Calculated properties

formula, space group, case, theory, remark, result, experiment
WCu8, I4/mmm, -, GGA-PBEsol, -, heat of formation 0.22 eV atom⁻¹, -
Cs2TeAt6, "I4/mmm, #139", -, PET-MAD-S 1.6 (machine-learned potential), without LO-TO splitting, top zone-centre optical mode 130 cm^-1, -
Rh6CrY, "P4/mmm, #123", -, r²SCAN, -, heat of formation -0.27 eV atom⁻¹, -
3R-tantalum diselenide, -, at a pressure of 4 GPa, rev-vdW-DF2, -, volume per atom 20.6 Å³ per atom, TaSe2 (P63/mmc) at ambient pressure: volume 21.67 Å³/atom (diffraction)
Pb2Pd3O5, Cmmm, at 15 GPa, LAK, doubtful, DOS within ~0.2 eV of EF 0.395 states/eV per atom, -
ordered Ti2MnRh2AuAl1.5Ga0.5, "Fmm2, #42", uniaxial [010] strain of -3%, r²SCAN, -, cell parameter a 8.482 Å; cell parameter along the b axis 8.238 Å; c lattice constant 12.87 Å; calculated density 9.291 g/cm3; average nearest-neighbor distance 2.561 Å; shortest Al–neighbor distance in the first coordination shell 2.556 Å, -
Fe3Sr2O5, "Immm, #71", -, MACE-MPA-0 (machine-learned potential), -, volume per atom 13.6 Å³ per atom, -
ordered Mg0.5Cd0.5Cl, "P6_3/mmc, #194", -, rVV10, without LO-TO splitting, top zone-centre optical mode 394 cm^-1, -
SnPdV6, "P3, #143", -, r²SCAN, -, volume per atom 14.3 Å³ per atom, -
Bi2SnCd, "Fm-3m, #225", -, r²SCAN, -, cell parameter a 7.715 Å; calculated density 9.390 g/cm3; average nearest-neighbor distance 3.341 Å, -
ReMoVSe5Te, Cm, +3.6% shear strain between [010] and [100], DFT-LDA, "doubtful: the k-points may have missed a band edge, or a crossing of bands", calculated Eg 0.69 eV, -
In2Hf2C, "R-3m, #166", (0001)-plane biaxial strain: -1.5%, HSE12s, -, calculated Eg 0.00 eV, -
ordered Ta0.5Nb0.5W3, "P4/mmm, #123", -, r²SCAN, -, heat of formation -0.08 eV atom⁻¹, -
Ca2TeF2, P-3m1, -, DD-r2SCANH, -, calculated Eg 3.27 eV, -
Pt6RuMn, "Fm-3m, #225", -, r²SCAN, doubtful: it includes the strain energy of another functional's geometry, heat of formation -0.26 eV atom⁻¹, -
HgCd5S5Te, "P3m1, #156", -, r²SCAN, -, c44 12.90 GPa; ν_VRH 0.374; longitudinal wave velocity of the polycrystalline aggregate 3.757 km s⁻¹; polycrystalline shear wave velocity 1.683 km s⁻¹; Debye temperature from elastic constants 188.5 K, -